Simulation summary

Within rigid-ion Morse (force field), BaSrTiSnO$_{6}$ in #82 (remark: doubtful) is found to have a mean atomic volume of 13.1 A^3/atom. In the lab, Mg3La (Fm-3m) shows a band gap of 0 eV (a metal, no gap). Within r²SCAN, Mg3La in Fm-3m is found to have a computed energy band gap of 0.00 eV. Ge$_{7}$Si$_{5}$ in #156 was studied in SevenNet-l3i5 (machine-learned potential), where its mean atomic volume equals 22.3 A^3/atom. ZnSiO$_{3}$ in #155 (uniaxial [11$\bar{2}$0] strain of +4.5%, laterally clamped) was studied in PBE, where its conduction-band effective mass equals 0.30 m_0. Ti$_{4}$Cr$_{3}$N$_{7}$ in #12 was studied in SevenNet-l3i5 (machine-learned potential), where its minimum optical phonon frequency ω$_{min}$ at the Γ point (imaginary modes negative) equals 75.54 cm^-1. NbWO$_{4}$ in #65 was studied in PET-MAD-S 1.6 (machine-learned potential), where its Hill shear modulus equals 106.3 GPa and its modulus of elasticity (Hill average) equals 279.8 GPa. Hf$_{3}$VCN$_{3}$ in #38 (sheared by +1.5% between the [010] and [001] axes) was studied in LDA, where its density of electronic states g(E) within roughly 0.2 eV on either side of the Fermi level equals 0.431 states/eV per atom, its spin polarization near E$_{F}$ equals 3.09 % and its highest spin moment of any atom equals 0.179 μ_B. Within PBE+D3(BJ), TiSnS$_{3}$Se in #156 is found to have a Hill shear modulus of 25.23 GPa, a modulus of elasticity (Hill average) of 62.19 GPa, an elastic stiffness c11 of 129.5 GPa, an elastic stiffness c12 of 30.74 GPa, an elastic stiffness c13 of 13.66 GPa and an elastic stiffness c33 of 38.13 GPa. W$_{4}$S$_{3}$Se$_{4}$Te in #8 (+1.6% [010] uniaxial strain) was studied in GFN1-xTB (tight binding) (remark: doubtful: it relaxed to a cell whose proportions differ from the given one's by over 8%), where its hole effective mass (harmonic mean over directions) equals 0.709 m_0, its elastic strain energy equals 2.643 meV atom⁻¹ and its axial stress under uniaxial loading (tensile positive) equals 2.839 GPa. Measurements on HfO2 (phase not stated) find a band gap of 5.78 eV. Within HSE06@PBE, tetragonal HfO$_{2}$ is found to have a computed energy band gap of 6.48 eV. Zr2SiGe in Pmmm was studied in MACE-MPA-0 (machine-learned potential), where its formation enthalpy equals -0.58 eV per atom. Measurements on unstrained BaTiO3 (R3m) find a volume of 12.85 Å³/atom (diffraction). Within WC, rhombohedral BaTiO$_{3}$ ((0001)-plane biaxial strain: +1%) is found to have a mean atomic volume of 13.0 A^3/atom. Within HSE06@PBE, Al3P2As in P3m1 (-0.5% uniaxial strain along [0001]) is found to have a computed energy band gap of 2.24 eV. RbMgBi in #129 (lattice fixed to that of KMgBi) was studied in PET-OMAD-S (machine-learned potential), where its elastic stiffness c44 equals 7.54 GPa, its polycrystalline Poisson's ratio ν (Hill average) equals 0.298, its aggregate compressional wave velocity V$_{P}$ equals 2.786 km/s, its transverse elastic wave velocity in the polycrystal equals 1.495 km/s and its Θ$_{D}$ (elastic) equals 155.1 K. MgCdSnGeO$_{6}$ in #146 ((0001)-plane biaxial strain: -3%) was studied in r²SCAN, where its conduction-band effective mass equals 0.27 m_0. Within PBE, TaWTiN3 in P-6 (remark: doubtful) is found to have a density of electronic states g(E) within roughly 0.2 eV on either side of the Fermi level of 0.126 states/eV per atom.